Task: estimate the GGA-PBE result for monoclinic Ni₂GeSi in P2₁.
Answer: density of states within about 0.2 eV of the Fermi energy 0.389 states/eV per atom

Task: estimate the DFT-LDA result for a two-dimensional crystal of tetragonal BiMoN₃ in P4mm (1-layer).
Answer: energy of cleavage 2.48 J/m2

Task: estimate the r²SCAN+rVV10 result for the (101) surface of tetragonal BaCo₂As₂ in I4/mmm (11.0 Å thin film) (remark: doubtful).
Answer: total magnetic moment per atom 0.13 Bohr magnetons per atom

Q: What does GGA-PBEsol give for a chlorine-for-sulfur substitution (Cl_S) in trigonal platinum disulfide in P3̄m1 (1-in-18 doping, with -0.8% equibiaxial strain parallel to (0001)) (remark: doubtful)?
A: The total magnetization of the cell is 0.001 Bohr magnetons and the maximum local spin moment is 0.000 Bohr magnetons.

Q: What does GGA-PBE give for the (100) surface of Al2Ga3P5 in I-4m2 (5.8 Å film)?
A: The theoretical smallest valence-to-conduction band gap at the same k-point is 0.718 eV.

Q: What does GGA-PBE give for orthorhombic Ta₄NbWC₂N₄ in Imm2?
A: The density of states within about 0.4 eV of the Fermi energy is 0.149 states/eV per atom and the mixing energy relative to Ta₂NbCN₂ and Ta₂WCN₂ in the Amm2 structure is -16.16 meV atom⁻¹.

Q: What does HSE03 give for a carbon-for-arsenic substitution (C_As) (site 2 of 5) in trigonal In₃Ga₃PAs₅ in P3m1 (x_C = 20%) (remark: doubtful)?
A: The total magnetization of the cell is 0.491 Bohr magnetons and the maximum local spin moment is 0.156 Bohr magnetons.

Task: estimate the GGA-PBEsol result for orthorhombic TiRuNb₂O₈ in C222.
Answer: formation enthalpy -2.37 eV per atom

Q: What does DFT-LDA give for a sheet of alpha-GeSe in Pnma (2 layers)?
A: The valence band maximum below the vacuum level is 4.44 eV.
As measured, GeSe (orthorhombic (GeS-type, Pnma)) has an ionisation energy of 5.47 eV (photoemission).

Task: estimate the DFT-LDA result for the (112̄0) surface of AlB2-type scandium diboride (4.7 Å thin film) (remark: doubtful: it includes the strain energy of another functional's geometry).
Answer: γ_surf 3.66 J/m2

Task: estimate the revPBE+D3(BJ) result for a neutral gallium-site vacancy (V_Ga) (site 1 of 2) in trigonal Ga₂AlAs₃ in P3m1 (24-site supercell, all Δμ = 0 relative to the elemental phases) (remark: doubtful: it includes the strain energy of another functional's geometry).
Answer: defect formation energy 3.38 eV

Task: estimate the PBE+D4 result for the (100) surface of NaCuSe in P4/nmm (8.1 Å film) (remark: doubtful: it includes the strain energy of another functional's geometry).
Answer: γ_surf 0.56 J/m2

Q: What does GGA-PBEsol give for the (112̄0) surface of CuPt-ordered Ga₂PAs (3.9 Å thin film)?
A: The valence band maximum below the vacuum level is 5.40 eV.

Q: What does r2SCAN meta-GGA give for Zr3Ti11MoN15 in Cm?
A: The density of states within about 0.4 eV of the Fermi energy is 0.391 states/eV per atom.

Task: estimate the GGA-PBE result for the (112̄0) surface of trigonal SnGe₂SeTe₂ in P3m1 (6.3 Å thin film).
Answer: valence band maximum below the vacuum level 4.85 eV

Q: What does rev-vdW-DF2 give for a neutral tellurium-on-platinum antisite defect (Te_Pt) in rhombohedral PtTe in R3̄m (periodic cell with 28 atoms)?
A: The average outward displacement of the defect's nearest neighbors is 0.214 Å and the largest displacement magnitude among host-lattice atoms is 0.366 Å.

Q: What does PBE0@PBE give for the (100) surface of tetragonal BiSi₂NbO₈ in I4̄m2 (3.4 Å thin film)?
A: The valence band maximum below the vacuum level is 7.84 eV.

Task: estimate the DFT-LDA result for triclinic KLi₄NbO₅ in P1̄.
Answer: theoretical bandgap 4.09 eV

Q: What does PW91 give for the (11-20) surface of Al2BAs3 in P3m1 (3.8 Å film)?
A: The theoretical bandgap is 1.62 eV.

Q: What does PET-OMat-S (machine-learned potential) give for orthorhombic HfZrWN₃ in Imm2?
A: The frequency of the lowest Γ-point optical mode (negative values denote imaginary frequencies) is -76.53 cm^-1.

Q: What does GGA-PBEsol give for Sn substituting for As (site 1 of 2) in Al5P3As2 in R3m (1 in 8)?
A: The lattice parameter along the a axis is 3.931 Å, the c is 48.62 Å, the average nearest-neighbor distance at the 4-coordinate dopant site is 2.593 Å and the change in average atomic volume is 1.243 %.

Q: What does SevenNet-0+D3(BJ) (machine-learned potential) give for a neutral nitrogen-site vacancy (V_N) (next to 1 In and 5 Sc) in tetragonal Sc₂InN₃ in I4/mmm (30-site supercell, all Δμ = 0 relative to the elemental phases)?
A: The defect formation energy is 4.07 eV.

Q: What does r2SCAN meta-GGA give for a neutral boron-site vacancy (V_B) (site 1 of 5) in orthorhombic Lu₂AlGaB₈ in Amm2 (periodic cell with 24 atoms)?
A: The density of states within about 0.4 eV of the Fermi energy is 0.175 states/eV per atom.

Q: What does PBE+D3(BJ) give for a sheet of P2Se3 in P21/c (1 layer)?
A: The valence band maximum below the vacuum level is 5.44 eV.

Task: estimate the DFT-LDA result for the (001) surface of orthorhombic Cs₃HF₂ in Immm (6.4 Å thin film).
Answer: γ_surf 0.47 J/m2

Task: estimate the GGA-PBEsol result for the (010) surface of MnP-type palladium monosilicide in Pnma (5.2 Å thin film) (remark: doubtful: it includes the strain energy of another functional's geometry).
Answer: γ_surf 1.57 J/m2

Task: estimate the RPBE result for the (110) surface of γ-copper(I) bromide (7.9 Å thin film) (remark: doubtful: it includes the strain energy of another functional's geometry).
Answer: γ_surf 0.00 J/m2

Q: What does LAK give for tetragonal LaYScAlO₆ in I4̄ (remark: doubtful: it includes the strain energy of another functional's geometry)?
A: The mixing energy relative to LaYAl₂O₆ and LaYSc₂O₆ in the I4̄2m structure is -1.240 meV atom⁻¹.

Task: estimate the GGA-PBE result for the (010) surface of orthorhombic platinum digermanide in Pnnm (6.3 Å thin film).
Answer: γ_surf 0.97 J/m2

Task: estimate the GGA-PBEsol result for the (112̄0) surface of rhombohedral NaBiTe₂ in R3m (7.9 Å thin film).
Answer: γ_surf 0.17 J/m2

Q: What does PBEsol+D3(BJ)-ATM give for a sheet of 1T-TiTe2 in P-3m1 (1 layer)?
A: The work function φ is 4.74 eV.
Experimentally, TiTe2 (1T-CdI2 type, P-3m1) has a work function of 5.5 eV ((001) face, very-low-energy electron diffraction).

Task: estimate the DFT-LDA result for the (110) surface of tetragonal Cd₂SSe in P4/mmm (5.5 Å thin film).
Answer: γ_surf 0.36 J/m2